Task: estimate the DFT (r2SCAN) result for Pt<sub>3</sub>Cr<sub>3</sub>Te<sub>4</sub> in Cmmm, orthorhombic.
Answer: B<sub>0</sub> 57 GPa

Task: estimate the DFT (r2SCAN) result for a (111)-oriented surface of Mn<sub>4</sub>CuGe in P4/mmm, tetragonal.
Answer: γ<sub>surf</sub> 1.4 J/m^2

Task: estimate the r²SCAN+U result for SrLa<sub>2</sub>MnO<sub>6</sub> in P2<sub>1</sub>/m, monoclinic.
Answer: largest atom-resolved magnetic moment 2.59 μB, μ<sub>0M</sub> 0.00 T and energy change from FM to the most stable non-FM ordering -32 meV per magnetic atom

Q: What does r²SCAN+U give for SrLaFe<sub>3</sub>O<sub>7</sub> in Cmm2, orthorhombic?
A: The B<sub>0</sub> is 92 GPa.

Q: What does r²SCAN+rVV10 give for BiNbO<sub>5</sub> in P-1, triclinic?
A: The largest atom-resolved magnetic moment is 0.58 μB, the μ<sub>0M</sub> is 0.02 T and the energy change from FM to the most stable non-FM ordering is -9 meV per magnetic atom.

Q: What does DFT (r2SCAN) give for a (001)-oriented surface of Gd<sub>2</sub>CrNiSi<sub>4</sub> in Pmmn, orthorhombic?
A: The γ<sub>surf</sub> is 1.6 J/m^2.

Task: estimate the DFT (r2SCAN) result for Ta<sub>5</sub>Si<sub>4</sub> in Pnma, orthorhombic.
Answer: B<sub>0</sub> 216 GPa

Q: What does HSEsol give for c-boron nitride?
A: The net magnetization is 0.0 Bohr magnetons per atom.

Q: What does r²SCAN+rVV10 give for HfZr<sub>2</sub>Se<sub>4</sub> in Pnnm, orthorhombic?
A: The ρ<sub>calc</sub> is 7.25 g/cm3, the cohesive energy E<sub>c</sub> is 5.72 eV/atom and the DOS at the Fermi level is 0.363 per eV per atom.

Q: What does r²SCAN+U give for KSr<sub>2</sub>LaFe<sub>2</sub>Os<sub>2</sub>O<sub>12</sub> in P4/mmm, tetragonal?
A: The E<sub>f</sub> is -2.2 eV/atom.

Task: estimate the DFT (r2SCAN) result for MgNb in P-1.
Answer: volume 20 Å³ per atom

Q: What does hybrid DFT (HSE06) give for La2Re3O9 in Imma?
A: The largest atom-resolved magnetic moment is 1.29 μB, the μ<sub>0M</sub> is 0.00 T and the energy change from FM to the most stable non-FM ordering is -367 meV per magnetic atom.

Task: estimate the DFT (r2SCAN) result for LiCo<sub>5</sub>Mn<sub>6</sub>Si<sub>12</sub>N<sub>24</sub> in P1, triclinic.
Answer: G 94 GPa and E 244 GPa

Task: estimate the r²SCAN+rVV10 result for ZnPtS<sub>2</sub> in P-4m2, tetragonal.
Answer: ρ<sub>calc</sub> 7.15 g/cm3, E<sub>hull</sub> (compound itself excluded from the hull) 41 meV atom⁻¹ and cohesive energy E<sub>c</sub> 4.19 eV/atom

Task: estimate the DFT (r2SCAN) result for La<sub>3</sub>ScGe<sub>3</sub> in Cmce, orthorhombic.
Answer: E<sub>f</sub> -0.9 eV/atom

Q: What does r²SCAN+rVV10 give for the (100) surface of CsRb2AuPb3Sn in Pmn21 (another cut)?
A: The γ<sub>surf</sub> is 0.3 J/m^2.

Q: What does DFT (r2SCAN) give for SrZr2NbN5 in Cmcm?
A: The volume is 13 Å³ per atom.

Q: What does DFT (r2SCAN) give for NiGe4 in Pmm2?
A: The net magnetization is 0.0 Bohr magnetons per atom.

When ScNbO4 (monoclinic wolframite-type, P2/c) is measured, the band gap is 4.8 eV (powder, UV-vis diffuse reflectance).
Q: What does G0W0 with the Bethe-Salpeter equation (from r²SCAN) give for ScNbO4 in I41md (remark: estimated for the indirect exciton, with the direct one at 3.90 eV)?
A: The calculated optical bandgap at the G0W0/BSE level is 3.72 eV.

Q: What does hybrid DFT (HSE06) give for Na<sub>2</sub>Mg<sub>6</sub>(CO<sub>3</sub>)<sub>7</sub> in P321, trigonal (remark: the crystal is unstable)?
A: The energy required to liberate one CO<sub>2</sub> molecule is 1.01 eV per molecule.

Q: What does DFT (r2SCAN) give for CrNiSi2 in P4/mmm (remark: the magnetic order is undecided)?
A: The largest atom-resolved magnetic moment is 1.84 μB, the μ<sub>0M</sub> is 0.44 T, the absolute DOS spin polarization at E<sub>F</sub> is 6 % and the energy change from FM to the most stable non-FM ordering is 1 meV per magnetic atom.

Experiment gives Tl4SnTe3 (I4/mcm) a volume of 31.84 Å³/atom (diffraction).
Q: What does r²SCAN+rVV10 give for Tl<sub>4</sub>SnTe<sub>3</sub> in I4/mcm, tetragonal?
A: The volume is 32 Å³ per atom.

Q: What does r²SCAN+rVV10 give for CuInXeBr<sub>4</sub> in C2/c, monoclinic?
A: The ρ<sub>calc</sub> is 4.55 g/cm3, the E<sub>hull</sub> (compound itself excluded from the hull) is 41 meV atom⁻¹ and the cohesive energy E<sub>c</sub> is 2.48 eV/atom.

Task: estimate the DFT (r2SCAN) result for Ga<sub>3</sub>WN<sub>5</sub> in P3m1, trigonal.
Answer: net magnetization 0.0 Bohr magnetons per atom

Q: What does DFT (r2SCAN) give for W3Sn2 in P-3m1?
A: The E<sub>hull</sub> (compound itself excluded from the hull) is 74 meV atom⁻¹, the cohesive energy E<sub>c</sub> is 6.01 eV/atom and the DOS at the Fermi level is 0.34 per eV per atom.

Measurements on NbNiAs2 (Pnma) find a volume of 15.42 Å³/atom (diffraction).
Task: estimate the r²SCAN+rVV10 result for NbNiAs2 in Pnma (no spin).
Answer: volume 16 Å³ per atom

Task: estimate the r²SCAN+U result for SrMoO2 in P4/mmm.
Answer: E<sub>f</sub> -2.3 eV/atom

Task: estimate the DFT (r2SCAN) result for Ni<sub>2</sub>Pd<sub>4</sub>Cu<sub>3</sub> in I4/mmm, tetragonal.
Answer: G 51 GPa and E 140 GPa

Task: estimate the DFT (r2SCAN) result for CrNb<sub>15</sub>O<sub>13</sub> in P4/mmm, tetragonal.
Answer: E<sub>f</sub> -2.0 eV/atom

Q: What does DFT (r2SCAN) give for a (11-2)-oriented surface of Nb<sub>2</sub>V<sub>4</sub>O<sub>9</sub> in Cc, monoclinic (remark: may be polar)?
A: The γ<sub>surf</sub> is 1.5 J/m^2.

Task: estimate the r²SCAN+U+rVV10 result for CoWO3(CO3) in Pc.
Answer: largest atom-resolved magnetic moment 2.61 μB, μ<sub>0M</sub> 0.00 T and energy change from FM to the most stable non-FM ordering -3 meV per magnetic atom

Q: What does r²SCAN (on a learned potential's structures, which DFT didn't relax again where its forces were small, with any size correction from that potential's own relaxations) give for lithium carbide in Immm, orthorhombic (ion: Li, by: vacancy, directions: 1) (remark: here with no correction for the supercell's size)?
A: The E<sub>m</sub>(V_Li) along the lowest-barrier path is 0.45 eV.